DFT results

[SevenNet-l3i5 (machine-learned potential)] Cu3SbS4 [P-43m, No. 215]: volume = 21 Å³/atom; vs expt.: Cu3SbS4 (I-42m): volume = 19.49 Å³/atom (diffraction)
[LDA] AgCu7 intermetallic [Fm-3m, No. 225]: volume = 12 Å³/atom